Calculated properties

| crystal | symmetry | system | lab value | functional | result |
|---|---|---|---|---|---|
| CsMnO4 | I4_1/amd | no spin | - | r2SCAN | formation energy per atom -1.59 eV per atom |
| Cs3HgMn2Br9 | R3m | - | - | r2SCAN+U+rVV10 | V/N 32.8 Å^3/atom |
| CaGa2S4 | I-4 | - | CaGa2S4 (P21/c): volume 22.55 Å³/atom (270 K, diffraction) | r2SCAN+rVV10 | V/N 22.6 Å^3/atom |
| TbCoO3 | Pnma | - | - | PBE | volumetric mass density 8.35 g cm⁻³; energy relative to the most stable decomposition products 13 meV atom⁻¹ |
| Ba3La2Cu4O11 | I4mm | - | - | r2SCAN | volumetric mass density 6.47 g cm⁻³; E_coh 5.17 eV per atom; N(EF) 0.33 per eV per atom |
| Ba3Lu2O6 | I4/mmm | - | - | r2SCAN | formation energy per atom -3.27 eV per atom |
| OsTa3S6 | P6322 | - | - | r2SCAN | formation energy per atom -1.05 eV per atom |
| BaTiVF7 | Cc | - | - | r2SCAN | volumetric mass density 4.53 g cm⁻³; E_coh 5.40 eV per atom |
| K2ZnSi | Cmcm | - | - | HSE06 | computed direct band gap 1.07 eV |
| Li5Nd3C2 | P4/mmm | compare: mixture | - | PBEsol against the same mixture | PBEsol decomposition energy ΔE_decomp (compound minus competing-phase mixture) 34 meV atom⁻¹ |
| Gd3PdAg2Al3 | P-62m | - | - | r2SCAN | volumetric mass density 7.61 g cm⁻³; energy relative to the most stable decomposition products 1 meV atom⁻¹; E_coh 4.20 eV per atom; N(EF) 0.49 per eV per atom |
| Na2PdCl6 | P2_1/c | - | - | r2SCAN+rVV10 | formation energy per atom -1.32 eV per atom |